Relaxed structures from a DFT study of Cd on Si's site in HfSiO4 (I41/amd)

They can include metastable forms and reference structures, such as a clean host or a free molecule. Learned potentials proposed many of the starting structures, and made any amorphous part.

A periodic cell (CdHf42O168Si41, charge -1, atomic moments summing to 0.9 μB), relaxed in r2SCAN:
252
Lattice="-13.1625 0 5.9708 -6.5812 -13.1625 0 3.2906 3.2906 14.927" pbc="T T T"
O -4.516 -8.215 0.317
Si -3.293 -4.935 0.747
O -6.552 -12.767 0.909
O -9.855 -12.728 1.835
O -3.305 -6.159 1.823
O -3.291 -3.72 1.828
Cd -6.225 -11.157 2.24
Si -6.582 -4.908 2.239
Hf -3.27 -1.628 2.24
O -5.391 -8.318 2.62
O -7.81 -8.219 2.646
O -1.21 -1.627 2.645
O -5.354 -1.635 2.655
O -11.95 -11.505 3.328
O -7.797 -4.923 3.319
O -5.364 -4.925 3.314
O -7.834 -11.491 3.571
Si -6.595 -8.239 3.724
Hf -9.874 -4.937 3.732
Hf -3.29 -4.933 3.727
Si -6.57 -1.639 3.735
Hf -9.807 -11.515 3.769
O -9.892 -9.434 4.147
O -3.317 -7.021 4.138
O -9.864 -2.861 4.141
O -3.282 -2.867 4.148
O -9.872 -7.004 4.152
O -3.295 -0.436 4.158
O -13.169 -9.438 4.816
O -6.55 -9.442 4.822
O -13.165 -7.011 4.816
O -6.57 -7.008 4.788
O -6.573 -2.861 4.807
O -6.582 -0.427 4.817
O -0.07 -0.49 4.891
Hf -13.159 -11.514 5.219
Si -9.876 -8.224 5.226
Hf -13.162 -4.931 5.24
Hf -6.583 -4.936 5.218
Si -3.291 -1.651 5.231
Si -9.869 -1.648 5.225
Hf -6.604 -11.559 5.287
O -17.669 -11.483 5.627
O -11.086 -4.937 5.639
O -8.655 -4.934 5.638
O -4.509 -4.937 5.63
O -2.075 -4.942 5.63
O -15.236 -11.504 5.659
O -11.112 -11.511 5.662
O -8.677 -11.534 5.751
O -15.25 -8.249 6.311
O -11.09 -8.223 6.312
O -8.658 -8.231 6.304
O -4.501 -8.23 6.319
O -11.078 -1.665 6.304
O -2.09 -1.665 6.329
O -8.649 -1.647 6.299
O -4.513 -1.65 6.306
Si -16.466 -11.529 6.723
Hf -13.164 -8.228 6.717
Hf -6.58 -8.24 6.71
Si -9.871 -4.933 6.718
Si -3.292 -4.937 6.707
Hf -13.158 -1.579 6.686
Hf -6.583 -1.646 6.719
Si -9.919 -11.518 6.761
O -13.158 -10.298 7.139
O -13.169 -6.162 7.135
O -6.589 -6.159 7.115
O -13.157 -3.723 7.129
O -6.587 -3.724 7.12
O -6.573 0.427 7.137
O -6.603 -10.289 7.164
O -0.007 0.411 7.175
O -16.547 -10.325 7.827
O -9.91 -10.296 7.834
O -9.873 -6.153 7.795
O -3.289 -6.152 7.784
O -9.871 -3.72 7.8
O -3.298 -3.721 7.788
O -9.866 0.418 7.802
O -3.337 0.428 7.836
Si -13.143 -11.518 8.212
Hf -16.465 -8.235 8.209
Hf -9.873 -8.226 8.217
Hf -3.287 -8.223 8.217
Si -13.164 -4.934 8.205
Si -6.59 -4.943 8.196
Hf -9.878 -1.641 8.217
Hf -3.292 -1.64 8.214
Si 0.003 1.648 8.225
O -14.391 -8.241 8.626
O -11.953 -8.226 8.626
O -7.802 -8.219 8.622
O -5.365 -8.223 8.624
O -7.794 -1.653 8.614
O -1.216 -1.655 8.629
O -11.936 -1.605 8.647
O -5.366 -1.645 8.623
O -14.349 -11.516 9.297
O -11.934 -11.514 9.302
O -14.383 -4.949 9.284
O -11.949 -4.95 9.287
O -7.803 -4.939 9.28
O -5.37 -4.941 9.266
O -1.214 1.644 9.305
O 1.23 1.653 9.286
O -18.36 -11.847 9.702
Hf -9.864 -11.511 9.721
Si -13.17 -8.232 9.703
Si -6.584 -8.224 9.7
Hf -9.877 -4.938 9.7
Hf -3.291 -4.92 9.669
Si -13.168 -1.635 9.708
Si -6.584 -1.643 9.698
Si 0.005 -1.645 9.701
Hf -16.39 -11.544 9.799
O -16.445 -9.451 10.131
O -9.869 -9.438 10.13
O -9.875 -7.009 10.116
O -3.285 -6.996 10.105
O -9.877 -2.878 10.126
O -3.295 -2.843 10.098
O -9.767 -0.457 10.142
O -3.286 -0.416 10.127
O -13.162 -9.446 10.786
O -6.589 -9.443 10.775
O -13.173 -7.015 10.779
O -6.588 -7.005 10.775
O -13.16 -2.885 10.76
O -6.589 -2.859 10.773
O -6.58 -0.429 10.783
O 0.002 -0.43 10.78
Si -16.456 -8.23 11.201
Si -9.875 -8.219 11.202
Si -3.29 -8.217 11.181
Hf -13.161 -4.938 11.186
Hf -6.587 -4.933 11.178
Si -9.855 -1.667 11.211
Si -3.287 -1.638 11.192
Hf -6.552 1.645 11.2
Hf 0.007 1.644 11.191
O -2.066 -4.85 11.543
O -15.198 -11.523 11.645
O -11.091 -4.943 11.606
O -8.66 -4.942 11.605
O -4.512 -4.869 11.554
O -2.067 1.65 11.616
O -4.496 1.654 11.619
O -17.652 -11.469 11.779
O -4.525 -8.221 12.232
O -15.234 -8.221 12.274
O -11.094 -8.22 12.277
O -8.66 -8.216 12.282
O -8.648 -1.672 12.299
O -11.08 -1.64 12.28
O -4.505 -1.635 12.271
O -2.071 -1.638 12.271
Si -3.283 -4.874 12.614
Hf -13.161 -8.226 12.69
Hf -6.59 -8.232 12.686
Si -9.875 -4.939 12.685
Hf -13.168 -1.654 12.689
Hf -6.579 -1.646 12.688
Hf 0.005 -1.645 12.685
Si -3.277 1.66 12.695
Si -9.813 1.652 12.754
O -13.143 -10.3 13.107
O -6.594 -10.317 13.078
O -13.154 -6.158 13.094
O -6.575 -6.144 13.094
O -13.155 -3.726 13.089
O -6.607 -3.714 13.075
O -6.56 0.429 13.108
O 0.001 0.422 13.101
O -3.242 -6.128 13.594
O -3.294 -3.679 13.727
O -16.366 -10.292 13.82
O -9.864 -10.288 13.773
O -9.878 -6.153 13.767
O -9.876 -3.724 13.766
O -9.804 0.422 13.813
O -3.281 0.442 13.769
Hf -3.332 -8.243 14.119
Hf -9.871 -8.218 14.191
Si -13.156 -4.94 14.169
Si -6.602 -4.919 14.164
Hf -9.865 -1.654 14.195
Hf -3.288 -1.612 14.178
Si -6.56 1.646 14.187
Si 0.001 1.644 14.175
O -5.425 -8.297 14.515
O -14.374 -8.22 14.594
O -11.946 -8.225 14.597
O -7.819 -8.22 14.615
O -11.939 -1.652 14.597
O -7.788 -1.655 14.601
O -5.359 -1.644 14.594
O -1.218 -1.637 14.593
O -14.376 -4.935 15.235
O -5.393 -4.83 15.233
O -11.945 -4.935 15.255
O -7.813 -4.942 15.25
O -7.769 1.644 15.27
O -5.343 1.649 15.264
O 1.214 1.637 15.25
O -1.213 1.656 15.258
Hf -3.319 -4.869 15.572
Si -13.161 -8.225 15.677
Si -6.57 -8.233 15.669
O -3.618 -6.838 15.672
Hf -9.873 -4.941 15.674
Si -6.573 -1.648 15.678
Hf -9.853 1.638 15.684
Hf -3.277 1.667 15.684
O -16.453 -9.441 16.088
O -9.879 -9.433 16.097
O -9.885 -7.005 16.094
O -9.868 -2.873 16.09
O -3.289 -2.823 16.08
O -9.867 -0.447 16.093
O -3.288 -0.4 16.091
O -13.164 -7.004 16.749
O -6.54 -7.001 16.731
O -13.156 -9.443 16.753
O -13.152 -2.86 16.752
O -6.585 -2.857 16.764
O -6.567 -0.428 16.753
Si -9.871 -8.218 17.18
Hf -13.158 -4.931 17.151
Hf -6.577 -4.943 17.161
Si -9.87 -1.659 17.173
Hf -6.569 1.646 17.165
O -11.086 1.592 17.549
O -11.087 -4.931 17.58
O -8.655 -4.935 17.58
O -8.647 1.6 17.553
O -4.498 1.654 17.585
O -15.226 -8.233 18.213
O -11.088 -1.657 18.249
O -8.653 -1.656 18.249
O -11.099 -8.222 18.252
Si -9.87 1.596 18.625
Hf -13.175 -8.221 18.666
Si -9.87 -4.933 18.66
O -13.166 -6.142 19.054
O -13.16 -3.715 19.071
O -6.585 2.863 19.075
O -9.886 2.843 19.628
O -9.866 0.404 19.723
Si -13.168 -4.936 20.144
O -11.949 -1.653 20.567

A periodic cell (CdHf42O168Si41, charge +1, atomic moments summing to 0.8 μB), relaxed in r2SCAN with forces of up to 0.11 eV/Å left:
252
Lattice="-13.1625 0 5.9708 -6.5812 -13.1625 0 3.2906 3.2906 14.927" pbc="T T T"
O -4.524 -8.235 0.328
Si -3.288 -4.938 0.744
O -9.987 -12.742 1.835
O -3.298 -6.159 1.823
O -3.287 -3.728 1.83
O -7.401 -12.308 2.136
Cd -5.6 -10.596 2.217
Si -6.579 -4.916 2.238
Hf -3.313 -1.65 2.249
O -5.37 -8.287 2.643
O -7.805 -8.199 2.62
O -1.205 -1.688 2.649
O -5.373 -1.649 2.661
O -7.814 -11.786 3.299
O -11.988 -11.511 3.338
O -7.791 -4.934 3.323
O -5.361 -4.939 3.315
Hf -9.957 -11.527 3.726
Si -6.613 -8.23 3.719
Hf -9.865 -4.94 3.742
Hf -3.291 -4.938 3.736
Si -6.585 -1.647 3.744
O -9.863 -9.454 4.125
O -9.871 -7.019 4.143
O -3.291 -7.03 4.137
O -3.288 -2.869 4.145
O -3.297 -0.443 4.142
O -9.876 -2.858 4.165
O -6.589 -9.513 4.73
O -13.169 -9.459 4.817
O -13.155 -7.034 4.813
O -6.574 -7.035 4.808
O -6.58 -2.867 4.815
O -6.583 -0.43 4.822
O -0.051 -0.494 4.882
Hf -13.174 -11.529 5.245
Si -9.861 -8.242 5.214
Hf -13.158 -4.979 5.211
Hf -6.581 -4.944 5.221
Si -3.284 -1.655 5.23
Si -9.879 -1.646 5.25
Hf -6.448 -11.594 5.276
O -15.266 -11.522 5.632
O -11.076 -11.519 5.637
O -8.625 -11.517 5.56
O -11.092 -4.943 5.648
O -8.656 -4.943 5.636
O -4.504 -4.94 5.626
O -2.07 -4.938 5.625
O -17.762 -11.548 5.761
O -4.504 -8.252 6.306
O -15.244 -8.238 6.312
O -11.077 -8.25 6.296
O -8.639 -8.243 6.287
O -11.097 -1.656 6.336
O -8.657 -1.655 6.322
O -2.07 -1.671 6.311
O -4.505 -1.643 6.303
Si -16.445 -11.569 6.738
Si -9.813 -11.516 6.679
Hf -13.147 -8.257 6.711
Hf -6.572 -8.243 6.72
Si -9.869 -4.945 6.72
Si -3.286 -4.933 6.702
Hf -6.574 -1.656 6.723
Hf -13.164 -1.811 6.764
O -13.164 -10.32 7.135
O -6.547 -10.302 7.146
O -13.158 -6.195 7.125
O -6.587 -6.166 7.116
O -13.155 -3.783 7.137
O -6.586 -3.731 7.117
O -6.578 0.423 7.133
O 0.046 0.418 7.168
O -16.472 -10.317 7.801
O -9.819 -10.305 7.771
O -9.864 -6.168 7.79
O -3.286 -6.147 7.778
O -9.876 -3.73 7.803
O -3.289 -3.712 7.78
O -9.824 0.399 7.828
O -3.233 0.433 7.766
Si -13.129 -11.532 8.224
Hf -16.409 -8.203 8.214
Hf -9.856 -8.239 8.202
Hf -3.277 -8.215 8.217
Si -13.16 -5.006 8.224
Si -6.587 -4.948 8.194
Hf -9.845 -1.659 8.237
Hf -3.275 -1.629 8.201
Si 0.053 1.65 8.234
O -11.935 -8.254 8.618
O -14.365 -8.248 8.626
O -7.784 -8.232 8.614
O -5.353 -8.223 8.627
O -7.777 -1.66 8.621
O -11.961 -1.606 8.613
O -5.352 -1.63 8.618
O -1.197 -1.643 8.628
O -14.324 -11.53 9.321
O -11.895 -11.523 9.278
O -14.382 -4.975 9.283
O -11.94 -4.977 9.286
O -7.8 -4.941 9.279
O -5.367 -4.938 9.258
O -1.173 1.65 9.301
O 1.264 1.658 9.326
O -18.338 -11.859 9.662
Hf -9.825 -11.509 9.681
Si -13.143 -8.249 9.707
Si -6.573 -8.223 9.703
Hf -9.868 -4.959 9.705
Hf -3.289 -4.896 9.653
Si -13.16 -1.657 9.723
Si -6.563 -1.639 9.704
Si 0.018 -1.635 9.712
Hf -16.363 -11.593 9.884
O -16.443 -9.467 10.126
O -9.858 -9.447 10.107
O -9.871 -7.022 10.11
O -3.274 -6.964 10.106
O -9.883 -2.895 10.129
O -3.287 -2.82 10.09
O -3.273 -0.4 10.101
O -9.761 -0.489 10.164
O -13.144 -9.459 10.792
O -6.577 -9.435 10.791
O -13.155 -7.028 10.777
O -6.587 -7.001 10.773
O -13.133 -2.902 10.762
O -6.577 -2.856 10.774
O -6.562 -0.427 10.792
O 0.027 -0.42 10.795
Si -16.45 -8.246 11.198
Si -9.876 -8.234 11.192
Si -3.283 -8.176 11.179
Hf -13.153 -4.957 11.199
Hf -6.586 -4.928 11.17
Si -9.842 -1.701 11.233
Si -3.281 -1.612 11.183
Hf -6.518 1.64 11.216
Hf 0.025 1.654 11.216
O -4.515 -4.828 11.534
O -2.061 -4.811 11.532
O -11.085 -4.951 11.609
O -8.656 -4.944 11.607
O -4.473 1.659 11.61
O -2.045 1.655 11.61
O -15.162 -11.54 11.688
O 2.092 1.732 11.697
O -17.585 -11.497 11.811
O -4.515 -8.173 12.246
O -15.232 -8.234 12.276
O -11.088 -8.236 12.274
O -8.662 -8.225 12.273
O -11.07 -1.651 12.295
O -8.635 -1.687 12.316
O -4.497 -1.61 12.265
O -2.064 -1.612 12.264
Si -3.286 -4.801 12.577
Hf -13.159 -8.236 12.696
Hf -6.61 -8.23 12.681
Si -9.871 -4.939 12.69
Hf -13.152 -1.669 12.708
Hf -6.57 -1.641 12.696
Hf 0.004 -1.646 12.691
Si -3.259 1.671 12.688
Si -9.762 1.645 12.814
O -13.14 -10.303 13.13
O -6.605 -10.306 13.109
O -13.149 -6.163 13.094
O -6.568 -6.147 13.092
O -13.146 -3.732 13.093
O -6.613 -3.708 13.073
O -6.552 0.428 13.131
O 0.028 0.426 13.12
O -3.266 -6.05 13.571
O -3.301 -3.638 13.715
O -9.849 -10.284 13.774
O -9.875 -6.155 13.77
O -9.871 -3.726 13.776
O -3.274 0.458 13.771
O -16.338 -10.29 13.862
O -9.774 0.42 13.864
Hf -3.364 -8.046 14.071
Hf -9.871 -8.216 14.185
Si -13.151 -4.946 14.172
Si -6.62 -4.917 14.153
Hf -9.853 -1.648 14.212
Hf -3.284 -1.584 14.178
Si -6.563 1.644 14.212
Si 0.009 1.647 14.194
O -5.397 -8.328 14.545
O -14.37 -8.216 14.6
O -11.939 -8.227 14.603
O -7.806 -8.196 14.595
O -11.924 -1.646 14.611
O -7.784 -1.646 14.617
O -5.353 -1.637 14.601
O -1.21 -1.634 14.59
O -14.372 -4.934 15.235
O -5.404 -4.842 15.217
O -7.816 -4.95 15.254
O -11.944 -4.938 15.262
O -7.764 1.643 15.321
O -1.21 1.631 15.271
O -5.344 1.651 15.284
O 1.223 1.653 15.289
Hf -3.355 -4.855 15.528
Si -13.158 -8.221 15.68
Si -6.578 -8.248 15.669
O -3.618 -6.868 15.705
Hf -9.878 -4.936 15.674
Si -6.567 -1.639 15.688
Hf -3.286 1.665 15.682
Hf -9.838 1.667 15.758
O -16.442 -9.408 16.11
O -9.879 -9.437 16.098
O -9.886 -7.005 16.097
O -9.861 -2.858 16.102
O -3.283 -2.826 16.073
O -3.289 -0.401 16.095
O -9.863 -0.409 16.151
O -6.539 -7.027 16.747
O -13.159 -9.431 16.774
O -13.162 -7.004 16.758
O -13.144 -2.851 16.762
O -6.58 -2.855 16.768
O -6.57 -0.425 16.776
Si -9.902 -8.221 17.17
Hf -13.159 -4.924 17.151
Hf -6.58 -4.936 17.15
Si -9.865 -1.648 17.189
Hf -6.575 1.651 17.198
O -8.652 -4.953 17.581
O -11.089 -4.94 17.585
O -4.513 1.659 17.599
O -8.651 1.726 17.672
O -15.239 -8.192 18.247
O -11.111 -8.226 18.255
O -11.079 -1.662 18.272
O -8.652 -1.659 18.272
Hf -13.168 -8.226 18.656
Si -9.87 -4.956 18.657
Si -9.865 1.734 18.766
O -13.19 -6.162 19.076
O -13.161 -3.723 19.078
O -6.588 2.875 19.11
O -9.869 0.446 19.78
O -9.875 2.909 19.941
Si -13.173 -4.944 20.153
O -11.934 -1.655 20.577

A periodic cell (CdHf42O168Si41, charge +3, atomic moments summing to 0.9 μB), relaxed in r2SCAN with forces of up to 0.20 eV/Å left:
252
Lattice="-13.1625 0 5.9708 -6.5812 -13.1625 0 3.2906 3.2906 14.927" pbc="T T T"
O -4.549 -8.253 0.368
Si -3.287 -4.912 0.74
O -7.015 -11.071 1.174
O -9.939 -12.727 1.805
O -3.295 -6.134 1.822
O -3.275 -3.706 1.827
O -7.482 -12.101 2.004
Cd -5.385 -10.255 2.223
Hf -3.313 -1.645 2.238
Si -6.575 -4.814 2.262
O -7.783 -8.226 2.586
O -5.394 -8.137 2.642
O -1.194 -1.613 2.625
O -5.367 -1.619 2.66
O -7.807 -11.598 3.199
O -11.984 -11.5 3.325
O -7.791 -4.891 3.324
O -5.353 -4.898 3.318
Hf -9.986 -11.52 3.724
Hf -9.867 -4.928 3.74
Hf -3.282 -4.909 3.75
Si -6.583 -1.625 3.741
Si -6.641 -8.177 3.75
O -9.861 -9.447 4.108
O -9.852 -7.02 4.129
O -3.27 -7.014 4.133
O -3.275 -2.844 4.135
O -3.287 -0.421 4.131
O -9.874 -2.851 4.158
O -6.564 -9.477 4.716
O -13.178 -9.466 4.815
O -13.158 -7.046 4.812
O -6.613 -6.988 4.819
O -6.577 -2.845 4.817
O -0.034 -0.451 4.849
O -6.58 -0.412 4.822
Si -9.854 -8.239 5.207
Hf -13.157 -5.002 5.205
Hf -6.58 -4.905 5.245
Si -9.879 -1.641 5.242
Si -3.28 -1.633 5.225
Hf -6.437 -11.569 5.272
Hf -13.175 -11.53 5.25
O -8.613 -11.507 5.527
O -15.283 -11.55 5.61
O -11.067 -11.512 5.626
O -11.091 -4.951 5.641
O -8.654 -4.932 5.636
O -4.5 -4.926 5.63
O -2.074 -4.921 5.63
O -17.812 -11.518 5.806
O -11.072 -8.251 6.283
O -15.25 -8.21 6.319
O -8.63 -8.245 6.275
O -4.514 -8.235 6.285
O -11.103 -1.655 6.324
O -2.065 -1.654 6.303
O -8.66 -1.645 6.32
O -4.501 -1.633 6.297
Si -16.448 -11.577 6.725
Si -9.797 -11.516 6.665
Hf -13.129 -8.261 6.7
Hf -6.573 -8.222 6.737
Si -9.869 -4.947 6.717
Si -3.286 -4.925 6.717
Hf -6.57 -1.647 6.727
Hf -13.154 -1.863 6.76
O -13.175 -10.319 7.13
O -6.532 -10.301 7.124
O -13.16 -6.207 7.125
O -6.566 -6.151 7.135
O -13.16 -3.803 7.141
O -6.571 -3.721 7.131
O -6.583 0.429 7.13
O 0.052 0.427 7.148
O -16.397 -10.294 7.763
O -9.805 -10.305 7.755
O -9.858 -6.17 7.785
O -3.286 -6.148 7.783
O -9.882 -3.731 7.798
O -3.289 -3.712 7.802
O -9.831 0.409 7.832
O -3.223 0.433 7.751
Si -13.133 -11.529 8.222
Hf -9.849 -8.24 8.194
Hf -3.277 -8.22 8.188
Hf -16.322 -8.137 8.221
Si -13.158 -5.025 8.231
Si -6.572 -4.936 8.217
Hf -9.842 -1.67 8.229
Hf -3.276 -1.636 8.2
Si 0.052 1.653 8.222
O -11.921 -8.255 8.609
O -14.336 -8.233 8.629
O -7.778 -8.23 8.606
O -5.349 -8.224 8.621
O -7.779 -1.659 8.63
O -11.962 -1.608 8.598
O -5.35 -1.634 8.62
O -1.202 -1.648 8.627
O -14.333 -11.526 9.316
O -11.897 -11.523 9.27
O -14.383 -4.974 9.286
O -11.939 -4.981 9.288
O -7.794 -4.935 9.289
O -5.359 -4.932 9.3
O -1.173 1.65 9.287
O 1.26 1.655 9.313
O -18.398 -11.762 9.554
Hf -9.827 -11.516 9.669
Si -13.113 -8.241 9.713
Si -6.57 -8.225 9.696
Hf -9.864 -4.96 9.7
Hf -3.294 -4.918 9.7
Si -13.158 -1.636 9.714
Si -6.559 -1.646 9.71
Si 0.011 -1.647 9.714
Hf -16.36 -11.618 9.852
O -16.479 -9.451 10.085
O -9.863 -9.449 10.093
O -9.874 -7.022 10.101
O -3.272 -6.99 10.084
O -9.885 -2.892 10.119
O -3.284 -2.86 10.133
O -3.272 -0.419 10.094
O -9.808 -0.486 10.155
O -13.139 -9.457 10.784
O -6.578 -9.438 10.779
O -13.146 -7.02 10.78
O -6.589 -7.009 10.775
O -13.148 -2.877 10.758
O -6.559 -2.862 10.788
O -6.565 -0.43 10.792
O 0.023 -0.43 10.795
Si -3.279 -8.208 11.131
Si -16.457 -8.241 11.182
Si -9.889 -8.236 11.177
Hf -13.155 -4.944 11.204
Hf -6.586 -4.931 11.195
Si -9.857 -1.704 11.228
Si -3.281 -1.625 11.186
Hf -6.516 1.638 11.21
Hf 0.021 1.644 11.203
O -4.512 -4.969 11.642
O -11.089 -4.942 11.607
O -8.655 -4.943 11.609
O -4.472 1.663 11.597
O -2.045 1.664 11.596
O -17.582 -11.528 11.745
O -15.171 -11.542 11.659
O -2.081 -4.969 11.654
O 2.089 1.696 11.676
O -4.505 -8.206 12.213
O -15.239 -8.248 12.258
O -11.098 -8.23 12.265
O -8.677 -8.225 12.258
O -11.081 -1.657 12.293
O -8.643 -1.686 12.301
O -4.493 -1.604 12.275
O -2.07 -1.609 12.276
Hf -13.165 -8.232 12.689
Hf -6.643 -8.231 12.652
Si -9.874 -4.935 12.685
Si -3.302 -4.941 12.717
Hf -13.156 -1.662 12.708
Hf -6.575 -1.64 12.696
Hf 0.005 -1.645 12.692
Si -3.259 1.69 12.671
Si -9.772 1.633 12.782
O -13.146 -10.3 13.117
O -6.591 -10.3 13.099
O -13.177 -6.155 13.103
O -6.591 -6.16 13.103
O -13.166 -3.727 13.101
O -6.583 -3.717 13.1
O -6.552 0.43 13.121
O 0.021 0.426 13.114
O -16.369 -10.298 13.82
O -9.854 -10.268 13.761
O -9.882 -6.148 13.766
O -9.872 -3.726 13.775
O -3.304 -3.671 13.757
O -9.79 0.413 13.839
O -3.268 0.481 13.758
O -3.318 -6.121 13.891
Hf -3.356 -8.227 13.959
Hf -3.287 -1.533 14.141
Hf -9.898 -8.205 14.167
Si -13.175 -4.94 14.186
Si -6.605 -4.935 14.168
Hf -9.857 -1.656 14.208
Si -6.563 1.649 14.201
Si 0.014 1.65 14.183
O -5.417 -8.292 14.504
O -14.379 -8.219 14.591
O -11.952 -8.218 14.597
O -7.836 -8.204 14.572
O -11.931 -1.656 14.612
O -7.782 -1.648 14.609
O -5.343 -1.629 14.602
O -1.221 -1.626 14.599
O -5.372 -4.909 15.243
O -14.386 -4.93 15.277
O -11.959 -4.936 15.267
O -7.802 -4.942 15.268
O -7.769 1.643 15.303
O -5.346 1.661 15.276
O -1.2 1.654 15.266
O 1.238 1.655 15.27
Si -6.617 -8.232 15.63
Hf -3.36 -4.631 15.626
Si -13.169 -8.22 15.673
Hf -9.895 -4.931 15.663
Si -6.565 -1.635 15.681
Hf -9.84 1.643 15.725
Hf -3.286 1.703 15.67
O -16.433 -9.44 16.078
O -9.882 -9.418 16.088
O -9.89 -6.991 16.089
O -9.864 -2.868 16.095
O -3.292 -2.732 16.079
O -9.864 -0.424 16.137
O -3.282 -0.344 16.087
O -6.55 -7.022 16.724
O -13.165 -9.43 16.767
O -13.169 -7.009 16.764
O -13.169 -2.861 16.773
O -6.556 -2.861 16.755
O -6.574 -0.427 16.772
Si -9.902 -8.204 17.158
Hf -13.177 -4.93 17.175
Hf -6.625 -4.926 17.154
Si -9.866 -1.659 17.181
Hf -6.572 1.647 17.184
O -8.669 -4.956 17.581
O -11.111 -4.947 17.59
O -8.649 1.695 17.649
O -4.513 1.68 17.598
O -15.252 -8.208 18.234
O -11.105 -8.218 18.248
O -11.079 -1.679 18.266
O -8.65 -1.674 18.262
Hf -13.137 -8.228 18.631
Si -9.889 -4.965 18.654
Si -9.864 1.664 18.728
O -13.192 -6.18 19.11
O -13.195 -3.731 19.098
O -6.612 2.886 19.108
O -9.863 0.408 19.768
O -9.875 2.862 19.892
Si -13.191 -4.95 20.172
O -11.937 -1.65 20.571
